First-principles data

Within r2SCAN, cubic antiperovskite Ca3OPb is found to have a computed E_g^dir of 0.198 eV. Al3InAs4 (aluminum indium arsenide) [#215] (+0.5% [110] uniaxial strain) was studied in HSE06@PBE, where its computed E_g^dir equals 1.851 eV. SiO2 [Pna21] (+3% uniaxial strain along [001], other dimensions held) was studied in HSE06@PBE, where its computed E_g^dir equals 7.297 eV. Experimentally, unstrained SiO2 (P42/mnm) has an optical gap of 8.75 eV (single crystal, 290 K, optical absorption threshold). PbAl2ZrO6 (lead aluminum zirconium oxide) [#44] (-3% (010) biaxial strain) was studied in PBE+rVV10L, where its computed E_g^dir equals 3.277 eV.